Calculated properties

Q: What does r²SCAN give for wurtzite AlN with Cr on 8.33% of the cation sites (stress-free, one quasi-random Al44Cr4N48 cell) (remark: the same calculation in HSE06 missed its lab check)?
A: The theoretical energy band gap (counting any defect levels) is 0.83 eV.

Q: What does HSE06 on r2SCAN+rVV10 geometries give for orthorhombic antipolar Hf₀.₅Zr₀.₅O₂ (space group No. 61, Pbca) containing titanium on 6.25% of its cation sites (coherent with the (001) plane of the polar phase at +3% biaxial strain, in its own most stable orientation, one SQS supercell (Hf₁₅Zr₁₅Ti₂O₆₄)) (remark: not checked against measurements)?
A: The theoretical energy band gap (counting any defect levels) is 4.52 eV.

Task: estimate the optB88-vdW//rev-vdW-DF2 result for Nb3Cl8 (space group P-3m1) (remark: open d shells are described poorly without a U; on a k-mesh that can miss the band edges).
Answer: theoretical energy band gap 0.17 eV
In the lab, Nb3Cl8 (P-3m1) shows an optical gap of 1.12 eV (100 nm, optical absorption peak).

Task: estimate the HSE06 on r2SCAN+rVV10 geometries result for RP-phase Ca₂ZrO₄ (film orientation: (001), biaxial strain: 0%, space group: Pbca) (remark: not checked against measurements).
Answer: theoretical energy band gap 5.60 eV

Q: What does HSE06 on r2SCAN+rVV10 geometries give for polar orthorhombic (Pca21) HfO2 with Ti on 6.25% of the cation sites (clamped to the polar phase's (111) plane at -1% biaxial strain, in its own lowest orientation, one quasi-random Hf30Ti2O64 cell) (remark: not checked against measurements)?
A: The theoretical energy band gap (counting any defect levels) is 4.71 eV.

Q: What does HSE06 on r2SCAN+rVV10 geometries give for Pca21-phase ZrO₂ doped with 3.12% Y and 3.12% Sc (cation-site basis) and containing 1.56% compensating O vacancies (O-site basis) (σ = 0, one Zr₃₀YScO₆₃ SQS supercell, coherent polarization reversal with polar/spacer layer exchange)?
A: The theoretical energy band gap (at the transition state) is 5.23 eV.

Task: estimate the HSE06 on r2SCAN+rVV10 geometries result for TiO₂:Sc (rutile, 2 Sc_Ti + 1 V_O in 8 f.u.) (-2% biaxially strained (110) film, most stable arrangement identified, orthorhombic Imm2) (remark: not checked against measurements; for one orientation of the dopants).
Answer: theoretical energy band gap 4.14 eV

Task: estimate the HSE06 on r2SCAN+rVV10 geometries result for polar orthorhombic (Pca21) ZrO2 with B on 12.5% of the cation sites and compensating vacancies on 3.12% of the O sites (stress-free, one quasi-random Zr28B4O62 cell, uniform polarization reversal through the tetragonal structure) (remark: the polar phase is strongly distorted; the band's highest image may be no saddle; the tetragonal structure is distorted).
Answer: theoretical energy band gap (at the transition state) 5.43 eV